Calculated properties

hafnium platinum sulfide (HfPtS$_4$) [P2/m, #10] by PBE+D3(BJ) -> unit-cell parameter a 5.623 Å, cell parameter along the b axis 3.596 Å, length of lattice vector c 5.883 Å, theoretical density 7.011 g/cc, mean NN distance 2.446 Å, lattice parameter β (conventional cell) 92.25 degrees
TaNb$_3$As$_2$Bi$_2$ [Pmm2, #25] by DFT-PBEsol -> unit-cell parameter a 3.581 Å, cell parameter along the b axis 3.593 Å, length of lattice vector c 12.30 Å, theoretical density 10.78 g/cc, mean NN distance 2.689 Å, shortest Nb–neighbor distance in the first coordination shell 2.632 Å
bismuth copper sulfide (BiCu$_3$S$_3$) [R$\bar{3}$, #148], -1.6% (0001) biaxial strain by DFT-PBEsol -> unit-cell parameter a 6.563 Å, length of lattice vector c 19.96 Å, theoretical density 6.634 g/cc, mean NN distance 2.380 Å, shortest Bi–neighbor distance in the first coordination shell 2.816 Å, longest Bi–neighbour distance in the first coordination sphere 2.826 Å [measured: unstrained BiCu3S3 (phase not stated): density 5.9 g/cm³ (synthetic, fused; specific gravity)]
Co$_3$HoBC$_3$ [P6$_3$/m, #176] by DFT-PBE -> unit-cell parameter a 7.714 Å, length of lattice vector c 3.198 Å
18R-ZnS [R3m], +1% biaxial strain in the (0001) plane by DFT-PBE -> unit-cell parameter a 3.888 Å, length of lattice vector c 56.32 Å, theoretical density 3.950 g/cc, mean NN distance 2.362 Å, shortest S–neighbor distance in the first coordination shell 2.360 Å, longest S–neighbour distance in the first coordination sphere 2.373 Å [measured: unstrained ZnS (21R, R3m): a = 3.82, c = 65.52 Å (hexagonal axes); unstrained ZnS (phase not stated): density 4.04 g/cm³]
hafnium vanadium nitride (HfVN$_2$) [P4/mmm, #123], magnetic ordering: ferromagnetic by DFT-PBEsol -> unit-cell parameter a 3.060 Å, length of lattice vector c 4.334 Å, theoretical density 10.53 g/cc, mean NN distance 2.164 Å
mercury zinc telluride (HgZn$_2$Te$_3$) [P3m1, #156] by DFT-PBEsol -> unit-cell parameter a 4.393 Å, length of lattice vector c 10.81 Å, theoretical density 6.566 g/cc, mean NN distance 2.659 Å
HfTiNb2N4 [P2/m], +0.75% biaxial strain in the (001) plane by DFT-r2SCAN -> unit-cell parameter a 5.394 Å, cell parameter along the b axis 3.128 Å, length of lattice vector c 5.402 Å, theoretical density 9.053 g/cc, mean NN distance 2.179 Å, shortest Hf–neighbor distance in the first coordination shell 2.190 Å
KLiTe2 [P63/mmc], at 1.5 GPa by DFT-PBE -> unit-cell parameter a 4.809 Å, length of lattice vector c 13.20 Å, theoretical density 3.785 g/cc, mean NN distance 2.998 Å, shortest Li–neighbor distance in the first coordination shell 3.100 Å, longest Li–neighbour distance in the first coordination sphere 3.100 Å
perovskite TiGdO$_3$ by PBE+U -> unit-cell parameter a 5.734 Å, cell parameter along the b axis 7.753 Å, length of lattice vector c 5.409 Å [measured: a = 5.701, b = 7.674, c = 5.403 Å (290 K, X-ray diffraction, on the paper's own axes)]
Sn$_2$Ge$_3$Si$_3$ [P3m1, #156], P = 4 GPa by DFT-PBEsol -> unit-cell parameter a 4.012 Å, length of lattice vector c 13.26 Å, theoretical density 4.847 g/cc, mean NN distance 2.437 Å, shortest Si–neighbor distance in the first coordination shell 2.372 Å, longest Si–neighbour distance in the first coordination sphere 2.561 Å
BiSbTe3 [R-3m], -1.5% uniaxial strain along [1-100] by PBE+D3(BJ) -> unit-cell parameter a 4.285 Å, length of lattice vector c 60.45 Å, theoretical density 7.324 g/cc, mean NN distance 3.060 Å, shortest Sb–neighbor distance in the first coordination shell 3.004 Å, longest Sb–neighbour distance in the first coordination sphere 3.156 Å